Calculated properties

tetragonal CoNi5Ti (space group I4mm) was studied in PET-OMat-S (machine-learned potential), where its cell volume per atom equals 11 Å³ per atom. rhombohedral V7Cr6 (space group R-3m) (+1.5% (0001) biaxial strain) was studied in r2SCAN, where its cell volume per atom equals 13 Å³ per atom. Within HSE06, hexagonal FeCo3 (space group P-6m2) (remark: doubtful) is found to have a cell volume per atom of 12 Å³ per atom. rhombohedral CSi5 (space group R32) was studied in PBEsol, where its cell volume per atom equals 16 Å³ per atom. Within PBEsol, tetragonal Ca2Pd3AgGa4 (space group P-4m2) (+1% (001) biaxial strain) is found to have a cell volume per atom of 19 Å³ per atom. Within PET-OMat-S (machine-learned potential), cubic ScSi2 (space group Fm-3m) is found to have a cell volume per atom of 20 Å³ per atom. Experimentally, ScSi2 (P6/mmm) has a volume of 14.97 Å³/atom (diffraction). Within HSE06+D3, hexagonal W2MoSe6 (space group P-6m2) (external pressure of 1 GPa) is found to have a cell volume per atom of 20 Å³ per atom. Within WC, orthorhombic Zn2Cd2S3Se (space group Pmm2) is found to have a cell volume per atom of 23 Å³ per atom. face-centered cubic Li was studied in PBEsol, where its cell volume per atom equals 20 Å³ per atom. Measurements on it find a volume of 21.35 Å³/atom (diffraction). Within r2SCAN+D3(BJ), orthorhombic ZrSe3 (space group Cmcm) is found to have a cell volume per atom of 24 Å³ per atom. Experimentally, ZrSe3 (P21/m) has a volume of 23.74 Å³/atom (diffraction). Within r2SCAN, tetragonal BaPbMo2O8 (space group I-4) is found to have a cell volume per atom of 16 Å³ per atom. Within SevenNet-l3i5 (machine-learned potential), orthorhombic ZrPt6Ag (space group Amm2) is found to have a cell volume per atom of 16 Å³ per atom.